## Tl3Co4F13 in I4/mmm
r²SCAN results
theoretical density: 6.81 g/cm^3
decomposition energy ΔE$_d$ (compound minus competing phases): 72 meV atom⁻¹
cohesive energy E$_c$: 3.92 eV/atom

## PdHgCs$_2$I$_6$ in I4/mmm
HSEsol results
net magnetization: 0.00 μ_B/atom

## MgLa$_2$ in I4/mmm
PBE results
K$_0$: 29 GPa

## Fe$_2$SmSiC in Cmcm, treated as non-magnetic
PBE results
K$_0$: 169 GPa

## BeSi$_2$P$_2$ in I4$_1$/amd
r²SCAN results
formation enthalpy: -0.32 eV/atom

## Na$_2$FeS$_2$O$_8$ in C2/c, temperature: 1200
PET-OMat, by classical dynamics at 300 K results
linear CTE at 300 K (MD, universal potential): 24.0 10⁻⁶/K

## monoclinic SnK$_2$Cl$_6$
HSE06 results
theoretical bandgap: 4.13 eV

## CaGe$_2$F$_6$ in P4$_2$/m
PBE results
formation enthalpy: -2.71 eV/atom

## Fe$_7$Ti in Im$\bar{3}$m
r²SCAN results
max. atomic moment: 2.71 μB
spontaneous magnetization: 1.87 T
absolute value of the spin polarization at E$_F$: 58 %

## Si$_2$N$_2$H$_3$Cl$_{13}$ in P1
r2SCAN+D4 results
theoretical density: 1.87 g/cm^3

## MgCaC in P4/nmm
r²SCAN results
volume per atom: 15.6 A^3/atom

## ErBrCl$_2$ in C2
vdW-DF3-opt2 results
formation enthalpy: -2.25 eV/atom

## rhombohedral CrCl$_3$
r2SCAN+U+rVV10 fit to orders results
width of the magnon spectrum from mapping the energies of magnetic orders onto a spin model: 20 meV
θ$_{CW}$ (fit to energies of magnetic configurations): 63 K
spin stiffness D (fit to magnetic orderings): 19 meV Å²
experiment: highest magnon energy 8 meV (at 5 K, by inelastic neutron scattering, on a single crystal); CrCl3 (phase not stated): Curie-Weiss temperature 32.5 K (magnetic susceptibility)

## InCu$_2$Ti$_2$ in P4/mbm, treated as non-magnetic
r²SCAN results
modulus of rigidity: 69 GPa
Young's modulus: 177 GPa

## KCoO2 in Pna21
r2SCAN+U results
volume per atom: 15.2 A^3/atom
experiment: KCoO2 (P4/nmm): volume 14.36 Å³/atom (diffraction)

## M-type TaYO$_4$
HSE06 results
volume per atom: 12.2 A^3/atom
experiment: TaYO4 (P2/c): volume 12.25 Å³/atom (diffraction)